compound & space group & theory & remark & calculated energy band gap [eV] & experimental value \\
\hline
Sr2SbI & R-3m & HSE06 hybrid DFT & - & 1.73 & - \\
TlAlO2 & R32, no. 155 & an optimally tuned hybrid with spin-orbit coupling & - & 3.71 & - \\
Li2Al2TeO7 & R32, no. 155 & HSE06 hybrid DFT & - & 3.58 & - \\
HgSnF6 & R-3 & HSE06 hybrid DFT & - & 4.52 & - \\
PbO2 & P-3m1, no. 164 & DD-RSH-CAM with spin-orbit coupling & - & 1.97 & PbO2 (β, P42/mnm): optical gap 1.7 eV \\
Ba2AlTaO6 & Fm-3m, no. 225 & r2SCAN meta-GGA & - & 4.14 & - \\
β-VO(PO4) & - & HSE06 hybrid DFT & - & 3.30 & - \\
DyThAsS2 & Pnma & HSE06 hybrid DFT & 4f levels left out & 0.26 & - \\
SrCaSi & Pnma, no. 62 & HSE06 hybrid DFT & - & 0.85 & - \\
LaGaBr6 & P2 & HSE06 hybrid DFT & - & 4.11 & - \\
La3Fe2H13 & R3m, no. 160 & HSE06 hybrid DFT & - & 2.96 & - \\
alpha-GeSe & Pnma, no. 62 & r2SCAN+D4 & - & 1.08 & band gap 1.08 eV (powder, optical reflectance) \\
Sn3O4 & P21/c, no. 14 & r2SCAN+rVV10 & - & 2.08 & Sn3O4 (P21/c): band gap 2.61 eV (nanostructure, diffuse reflectance) \\
CuAlSnSe4 & I-4, no. 82 & an optimally tuned hybrid with spin-orbit coupling & - & 1.83 & CuAlSnSe4 (tetragonal): band gap 1.9 eV \\
LiCaH3 & R-3c & HSE06 hybrid DFT & - & 3.53 & - \\
Ba4Ta3O8N2 & I4/mmm, no. 139 & r2SCAN meta-GGA & - & 0.00 & - \\